First-principles data

BeGeSb₂ (#156) by PBE+D3(BJ) (remark: doubtful: it includes the strain energy of another functional's geometry) → formation energy from the elements 0.14 eV per atom
LaNiAg (#189) by PET-OMat-S (machine-learned potential) → second-order elastic constant C44 30.63 GPa, Poisson's ratio from the Hill-averaged bulk and shear moduli 0.353, polycrystalline longitudinal sound velocity 3.559 km/s, vt (polycrystal) 1.696 km/s, elastic Debye temperature θD 205.6 K
chalcopyrite CuGaSe₂ by GGA-PBE → lowest ω_opt(Γ) (< 0 if imaginary) 51.33 cm^-1
GeSi₃C₃Sn (#156), -1.6% strain applied along the [11-20] axis by PBE+D3(BJ) → volume per atom 13.9 Å³/atom
Ti2Mo5CrN8 (P3m1), +2% biaxial strain in the (0001) plane by GGA-PBE → unit cell dimension a 2.906 Å, c-axis length 22.03 Å, volumetric mass density 7.620 g/cm^3, mean nearest-neighbor separation 2.150 Å, shortest N–neighbor distance in the first coordination shell 2.096 Å, longest N–neighbour distance in the first coordination sphere 2.252 Å
FeCoPd (P3m1), +2% uniaxial strain along [0001] by RPBE → computed band gap 0.00 eV
TaMoSe2Te2 (P3m1), +1.2% biaxial strain in the (0001) plane by rev-vdW-DF2 → out-of-plane strain normal to (0001) -0.512 %
Hf₂NbMoN₄ (#187), +1% biaxial strain in (0001), no Poisson relaxation by GGA-PBEsol → mean nearest-neighbor separation 2.209 Å, shortest Nb–neighbor distance in the first coordination shell 2.204 Å, longest Nb–neighbour distance in the first coordination sphere 2.204 Å
zinc-blende HgTe by PET-MAD-S 1.6 (machine-learned potential) → volume per atom 35.6 Å³/atom; vs experiment: volume = 33.70 Å³/atom (diffraction)
TiTeO4 (Cmmm) by MACE-MPA-0 (machine-learned potential) (remark: without LO-TO splitting) → highest Γ-point phonon frequency 574 cm^-1
InS, sheet, uniaxial Δa/a0 = +4.5%, with a the shortest lattice vector by GGA-PBEsol → E(ε) − E(0) 10.38 meV per atom, uniaxial stress as force per unit width (positive for tension) 2.264 N/m
InAl₂N₃ (#8), (100) biaxial strain, ε = +1.6% by PBE+D3 (remark: doubtful) → directionally averaged hole effective mass (harmonic mean) 1.137 m_e
HfZrMo₄N₆ (#149) by PET-OMAD-S (machine-learned potential) → Voigt–Reuss–Hill shear modulus 179.1 GPa, E_Hill 449.9 GPa, second-order elastic constant C11 462.5 GPa, second-order elastic constant C12 196.7 GPa, second-order elastic constant C13 201.7 GPa, second-order elastic constant C33 683.4 GPa
CuAu-ordered Ga₂PAs, -0.5% strain applied along the [001] axis by GGA-PBEsol → volume per atom 21.3 Å³/atom
antifluorite Na2S (Fm-3m), -1.6% biaxial strain in the (001) plane by DFT-LDA → computed band gap 2.27 eV
β-InSe, P = 2 GPa by MACE-MPA-0+D3(BJ) (machine-learned potential) → volume per atom 28.7 Å³/atom